We ran PBEsol on Ti2MoNiSi4 [Pm] (+6.75% shear deformation between [010] and [001]) and found that its calculated band gap E_g is 0.0 eV.
When AlGaN2 [P3m1] ([1-100] axis strained uniaxially by -1.5%) is calculated with PBE, the low-frequency dielectric constant is 10.
We ran LDA on Al3SbAs2 [P3m1] and found that its direction-averaged hole mass m_h (harmonic mean) is 0.214 m₀.
We ran PBEsol on AuCuSn2 [P-3m1] ([0001] axis strained uniaxially by -2.4%) and found that its DOS within ~0.2 eV of E_F is 0.317 states/eV per atom, its average v_F is 11.49 10⁵ m/s, its E(ε) − E(0) is 5.847 meV atom⁻¹ and its uniaxial stress (tension positive) is -3.946 GPa.
When wurtzite GaP [P6_3mc] (+2% (0001) biaxial strain) is calculated with PET-OMat-S (machine-learned potential), the E(ε) − E(0) is 9.596 meV atom⁻¹ and the mean in-plane stress σ_∥ (positive = tensile) is 3.481 GPa.
In experiments on HI (C2/c), the volume is 28.91 Å³/atom (diffraction). When HI [Cmc2_1] is calculated with rev-vdW-DF2 (remark: doubtful), the atomic volume is 28 Å³/atom.
When HfTiSi2 [Pmc2_1] ([100] axis strained uniaxially by +2.4%) is calculated with PBEsol, the DOS within ~0.2 eV of E_F is 0.264 states/eV per atom, the E(ε) − E(0) is 5.304 meV atom⁻¹ and the uniaxial stress (tension positive) is 4.781 GPa.
When Mn3Ga (D0_22, I4/mmm) is measured, the saturation moment per atom is 0.1 μB. We ran PBE on Mn3Ga [Pm-3n] (remark: not the ground state; doubtful) and found that its magnetization M is 0.3 Bohr magnetons per atom.
We ran LDA+U on SrLaCuO4 [Cmmm] and found that its DOS within ~0.4 eV of E_F is 0.274 states/eV per atom.
When PtPdNi2Si4 [Pm] (+1% (001) biaxial strain) is calculated with PBE, the DOS within ~0.2 eV of E_F is 0.287 states/eV per atom, the E(ε) − E(0) is 1.905 meV atom⁻¹ and the mean in-plane stress σ_∥ (positive = tensile) is 2.336 GPa.
We ran PBEsol on VNbO5 [Pm] (-0.8% biaxial strain in the (001) plane) and found that its direction-averaged hole mass m_h (harmonic mean) is 2.059 m₀, its E(ε) − E(0) is 1.550 meV atom⁻¹ and its mean in-plane stress σ_∥ (positive = tensile) is -2.217 GPa.
We ran vdW-DF-cx on InGaAl2Se6 [Cm] and found that its average electron effective mass is 0.15 m₀.
When BaCrSb2 [I4/mmm] (uniaxial ε_[001] = +1.5%, ε_⊥ = 0) is calculated with PBE, the DOS within ~0.2 eV of E_F is 0.744 states/eV per atom, the maximum local spin moment is 3.303 Bohr magnetons, the E(ε) − E(0) is 1.026 meV atom⁻¹ and the uniaxial stress (tension positive) is 0.833 GPa.
We ran MACE-MPA-0 (machine-learned potential) on GaB5P6 [Cm] and found that its min. optical phonon freq. at Γ (imag. as negative) is 88.87 cm^-1.
When Pb2Sn4S3Se3 [Pm] ([001] axis strained uniaxially by -1.5%) is calculated with LDA, the atomic volume is 25 Å³/atom.
We ran PBEsol+D3 on Mg4SSeTe2 [P-42m] and found that its atomic volume is 28 Å³/atom.
Measurements on MgZnO2 (alloy, P63mc) find a band gap of 4.5 eV (film). We ran LDA on MgZnO2 [Pm] and found that its calculated direct band gap is 2.272 eV.
When rhombohedral LiNbO3 [R3c] (pressure: 3 GPa) is calculated with LDA (remark: doubtful), the direction-averaged hole mass m_h (harmonic mean) is 1.760 m₀.
We ran PBE+D3(BJ) on Ga3NO3 [R-3m] ([11-20] axis strained uniaxially by +2%) and found that its calculated direct band gap is 1.623 eV.
We ran PBE on La4InSnSi4 [P4/m] (remark: without LO-TO splitting) and found that its ω_max(Γ) is 369 cm^-1.
We ran MACE-MPA-0 (machine-learned potential) on SiGe [Pm] ([001] axis strained uniaxially by -2%) and found that its min. optical phonon freq. at Γ (imag. as negative) is 78.20 cm^-1.
We ran LDA on BiSbI [Cm] (remark: doubtful: it includes the strain energy of another functional's geometry) and found that its heat of formation is -0.3 eV per atom.
When MgZn2O3 [R3] (pressure: 10 GPa) is calculated with PBEsol (remark: without LO-TO splitting), the ω_max(Γ) is 621 cm^-1.
When K2InMnF6 [Fm-3m] is calculated with PBE+U, the unit-cell parameter a is 8.837 Å.
When ZrNbF6 [Fm-3m] is calculated with r2SCAN, the DOS within ~0.2 eV of E_F is 1.095 states/eV per atom.
We ran PBE on 4H-ZnS [P6_3mc] (+3.6% (0001) biaxial strain) and found that its out-of-plane strain normal to (0001) is -2.024 %.
We ran PET-OMat-S (machine-learned potential) on RbMnTe2 [I-4m2] (+3% (100) biaxial strain) and found that its atomic volume is 36 Å³/atom.
When Hf2Zr2CN3 [R3m] (+2% uniaxial strain along [0001]) is calculated with PET-OMat-S (machine-learned potential), the E(ε) − E(0) is 4.692 meV atom⁻¹ and the uniaxial stress (tension positive) is 6.270 GPa.
We ran LDA on CdHgS2 [P3m1] (+1.6% biaxial strain in the (10-10) plane) and found that its calculated band gap E_g is 0.2 eV.
In experiments on unstrained RuO2 (P42/mnm), the volume is 10.46 Å³/atom (diffraction). When RuO2 [P42/mnm] (-0.5% uniaxial strain along [001]) is calculated with PET-MAD-S 1.6 (machine-learned potential), the atomic volume is 10 Å³/atom.
Experimentally, Al0.5Ga1.5O3 (alloy, monoclinic beta, C2/m) has a band gap of 5.15 eV (film, XPS energy loss onset). We ran PBEsol on Ga3AlO6 [Cm] ([010] axis strained uniaxially by +1%) and found that its calculated direct band gap is 2.762 eV.
When Ta2W3 [Fmmm] is calculated with PBEsol, the unit-cell parameter a is 3.180 Å, the b-axis lattice constant is 4.558 Å, the unit-cell parameter c is 22.61 Å, the theoretical density is 18.51 g/cm^3, the average nearest-neighbour interatomic distance is 2.733 Å and the shortest Ta nearest-neighbour distance is 2.774 Å.